Computed values

Ag4Cu5O10 (C2/m) by r2SCAN meta-GGA → volume per atom 12.0 A^3/atom
triclinic Mg₂FeV₄O₂(PO₄)₄(OH)₂ (#2) by r2SCAN+U → volume per atom 10.8 A^3/atom
rhombohedral ordered Cs₀.₂₅Rb₀.₇₅Au (#166) by r2SCAN meta-GGA → volume per atom 35.6 A^3/atom
trigonal Mg₃O₂ (#164) by r2SCAN meta-GGA → volume per atom 11.7 A^3/atom
triclinic BaFeSn (#2) by r2SCAN meta-GGA → volume per atom 30.3 A^3/atom
trigonal Mg₂ZrAu (#147) by r2SCAN meta-GGA → volume per atom 20.5 A^3/atom
triclinic Sr₅VSb₄ (#1) by r2SCAN meta-GGA → volume per atom 34.0 A^3/atom
orthorhombic PtGaSi₂ (#64) by r2SCAN meta-GGA → volume per atom 15.8 A^3/atom
triclinic VBSeS₃ (#2) by r2SCAN+rVV10 → volume per atom 19.8 A^3/atom
hexagonal LiZr₂S₃ (#182) by r2SCAN meta-GGA → volume per atom 17.3 A^3/atom
Ga3O4 (C2/m) by r2SCAN meta-GGA → volume per atom 11.0 A^3/atom
GeTcO4 (Cmmm) by HSE06 hybrid DFT → volume per atom 10.1 A^3/atom
Ba3ScInN4 (C2/c) by r2SCAN meta-GGA → volume per atom 24.5 A^3/atom
hexagonal TiMnSn₄ (#180) by r2SCAN meta-GGA → volume per atom 21.8 A^3/atom
triclinic BaCo₂GeO₆ (#2) by r2SCAN+U → volume per atom 13.0 A^3/atom
Y2TiSnO6 (P21/m) by r2SCAN+rVV10 → volume per atom 14.0 A^3/atom
orthorhombic Ti₇B₁₂ (#71) by r2SCAN meta-GGA → volume per atom 8.9 A^3/atom
Ta19Ir18Cu3 (P4/mmm) by r2SCAN meta-GGA → volume per atom 15.6 A^3/atom
monoclinic FeTe (#12) by r2SCAN+rVV10 → volume per atom 22.3 A^3/atom; vs measured: FeTe (P63/mmc): volume 17.67 Å³/atom (diffraction)
orthorhombic AlPSe₂S₂ (#16) by r2SCAN+rVV10 → volume per atom 27.1 A^3/atom
TiTa2O7 (C2/m) by r2SCANh → volume per atom 13.3 A^3/atom
trigonal HfWRu (#156) by r2SCAN meta-GGA → volume per atom 16.5 A^3/atom
MgMnNi4 (F-43m) by r2SCAN meta-GGA → volume per atom 12.4 A^3/atom
tetragonal Fe₂CN (#111) by r2SCAN meta-GGA → volume per atom 10.7 A^3/atom
orthorhombic BaCaNi₃Ge₂ (#51) by r2SCAN meta-GGA → volume per atom 20.0 A^3/atom
orthorhombic Sr₂CoPdO₄ (#31) by r2SCAN+U → volume per atom 14.1 A^3/atom
orthorhombic Ca₂TiSe₄ (#61) by r2SCAN meta-GGA → volume per atom 25.6 A^3/atom
K3PbTi2(CN2)6 (R3) by r2SCAN meta-GGA → volume per atom 14.6 A^3/atom
triclinic Cu(OH)Br (#2) by r2SCAN+rVV10 → volume per atom 14.8 A^3/atom
monoclinic Ru₃Ge₂ (#11) by r2SCAN meta-GGA → volume per atom 13.7 A^3/atom
triclinic AgCuSF₆ (#2) by r2SCAN+rVV10 → volume per atom 13.2 A^3/atom
BaCr2Te4 (Pnma) by r2SCAN meta-GGA → volume per atom 28.9 A^3/atom